Calculated properties

We ran r2SCAN+rVV10 on Ti2MnCo in Fm-3m and found that its density of electronic states g(E) within roughly 0.4 eV on either side of the Fermi level is 0.398 states/eV per atom.
We ran PBEsol on substitutional O on the N site (O_N) in Ti2CN in C2/m (25% O substitution) and found that its density of electronic states g(E) within roughly 0.4 eV on either side of the Fermi level is 0.353 states/eV per atom.
When In4Te2SeS in Pm is calculated with r2SCAN+SOC, the electron effective mass is 0.13 m₀.
We ran r2SCAN on the (11-20) facet of hexagonal MoP (6.4-Å-thick slab) and found that its calculated bandgap energy is 0.00 eV. In experiments on bulk MoP (P-6m2), the band gap is 0 eV (a metal, no gap).